DFT results

Formula & Symmetry & System & observed & Method & Remark & Result \\
\hline
Sb2Ti & I4/mcm, No. 140 & +1.5% biaxial strain in the (001) plane & - & r²SCAN & doubtful & phonon contribution to the basal-plane electrical resistivity at 300 K 66.58 μΩ-cm; c-axis ρe-ph at 300 K 43.77 μΩ-cm; electron-phonon coupling constant λ 0.114; electron mean free path at 300 K 14.45 nm \\
α-GeTe & R3m, No. 160 & at 4.5 GPa & GeTe (R3m) at ambient pressure: bulk modulus 36.7 GPa (resonant ultrasound spectroscopy at room temperature) & PET-OMAD-S (machine-learned potential) & doubtful & compression modulus 76 GPa \\
rock-salt PbTe & Fm-3m, No. 225 & - & bulk modulus 41 GPa (cubic, 293 K, polycrystal average from single-crystal data) & PBEsol & - & compression modulus 45 GPa \\
MgPbSe2 & P4/mmm, No. 123 & - & - & revPBE & doubtful: it includes the strain energy of another functional's geometry & ΔE_mix vs. Fm-3m PbSe and Fm-3m MgSe 130.4 meV atom⁻¹ \\
LaNi2Si2 & I4/mmm, No. 139 & - & - & PBE & - & mean atomic volume 16.5 Å^3/atom \\
half-Heusler CoNbSn & - & - & a = 5.953 Å (polycrystal, X-ray powder diffraction), density 8.51 g/cm³ (half-Heusler, polycrystal, 99.86% dense, spark plasma sintered, Archimedes) & PBEsol & - & unit-cell parameter a 5.892 angstrom; density ρ 8.786 g/cm3; average nearest-neighbor distance ⟨dNN⟩ 2.551 angstrom \\
tetragonal PbTiO3 & P4mm & -0.8% biaxial strain in the (001) plane & - & HSE06 & - & calculated VBM–CBM gap 2.96 eV \\
hexagonal Na3Sb & - & - & band gap 1.1 eV (α) & HSE06@PBE & - & calculated VBM–CBM gap 1.03 eV \\
MgSSe2Zn2 & I-4m2, No. 119 & - & - & PBEsol & - & θD^el 275.9 K \\
rhombohedral N3Na & - & +3% uniaxial strain along [0001], other dimensions held & - & LDA & - & electron band mass 1.36 m0 \\
LiRbSe & P4/nmm, No. 129 & - & - & PET-OMAD-S (machine-learned potential) & - & GH 14.48 GPa; VRH Young's modulus 35.88 GPa; elastic tensor component C11 46.50 GPa; elastic tensor component C12 10.85 GPa; elastic tensor component C13 14.60 GPa; elastic tensor component C33 33.88 GPa \\
stishovite (SiO2) & P42/mnm & at 8 GPa & SiO2 (P42/mnm) at ambient pressure: optical gap 8.75 eV (single crystal, 290 K, optical absorption threshold) & LDA & - & calculated VBM–CBM gap 6.08 eV \\
OsO2 & P42/mnm & at 5 GPa & - & PBE & - & density of states within about 0.2 eV of the Fermi energy 0.463 states/eV per atom \\
CSi & Cmmm, No. 65 & - & CSi (R3m): volume 10.35 Å³/atom (diffraction) & LDA & - & mean atomic volume 14.1 Å^3/atom \\
RbICl2 & R-3m & on the lattice of CsICl2 & - & PBEsol & - & electron band mass 0.87 m0 \\
cristobalite-like BO4P & - & -1.5% biaxial strain in the (100) plane & - & optB88-vdW & - & E_strain 3.387 meV atom⁻¹; half-trace of the in-plane stress tensor (compression negative) -3.579 GPa \\
NbSiTi & P3m1, No. 156 & - & - & vdW-DF-cx & - & density of states within about 0.2 eV of the Fermi energy 0.746 states/eV per atom; mean Fermi velocity ⟨vF⟩ 3.766 10⁵ m/s \\
YPt2Sn & Fm-3m & - & - & optB88-vdW & - & mean atomic volume 20.2 Å^3/atom \\
half-Heusler NiSnTi & - & at 7.5 GPa & NiSnTi (F-43m) at ambient pressure: volume 17.47 Å³/atom (diffraction) & r²SCAN & - & mean atomic volume 16.4 Å^3/atom \\
β-Li3N & P63/mmc, No. 194 & +3% uniaxial strain along [1-100], other dimensions held & - & PBE+D4 & - & E_strain 2.559 meV atom⁻¹; axial stress under uniaxial loading (tensile positive) 3.159 GPa \\
wurtzite CGe & P63mc, No. 186 & - & - & PET-OMAD-S+D3(BJ) (machine-learned potential) & - & mean atomic volume 11.7 Å^3/atom \\
MgO4Sr3 & Pm-3m, No. 221 & - & - & PBE & doubtful: it includes the strain energy of another functional's geometry & ΔE_mix vs. Fm-3m SrO and Fm-3m MgO 212.2 meV atom⁻¹ \\
AuIn2 & Fm-3m, No. 225 & -1% biaxial strain in the (001) plane & unstrained AuIn2 (Fm-3m): volume 22.91 Å³/atom (diffraction) & PBEsol & - & mean atomic volume 23.1 Å^3/atom \\
NiAs-type SnCu & P63/mmc & - & - & r²SCAN & - & phonon contribution to the basal-plane electrical resistivity at 300 K 5.458 μΩ-cm; c-axis ρe-ph at 300 K 7.273 μΩ-cm; electron-phonon coupling constant λ 0.349; electron mean free path at 300 K 16.11 nm \\
Li2CN2 & I4/mmm & - & - & WC & - & calculated VBM–CBM gap 3.83 eV \\
SnZnSe2 & P-4m2 & - & - & PBEsol & - & mean atomic volume 28.8 Å^3/atom \\
Hf2Ge & I4/mcm & - & - & SevenNet-l3i5 (machine-learned potential) & - & mean atomic volume 19.4 Å^3/atom \\
ordered CaMo0.5W0.5O4 & I-4, No. 82 & - & - & PBEsol & doubtful & directionally averaged hole effective mass (harmonic mean) 2.089 m0 \\
B6La & Pm-3m, No. 221 & -2.4% biaxial strain in the (001) plane & unstrained B6La (Pm-3m): volume 10.26 Å³/atom (diffraction) & PET-OMat-S (machine-learned potential) & - & mean atomic volume 9.8 Å^3/atom \\
cubic BaF2 & - & -2% biaxial strain in the (111) plane & - & PET-OMat-S (machine-learned potential) & - & E_strain 4.948 meV atom⁻¹; half-trace of the in-plane stress tensor (compression negative) -1.986 GPa \\
AlNi2Ti & Fm-3m, No. 225 & - & - & r²SCAN & - & resistivity ρ at 300 K 45.6 μΩ-cm \\
AlIn2N3 & Imm2, No. 44 & - & - & PBEsol & - & calculated min. direct gap 0.539 eV \\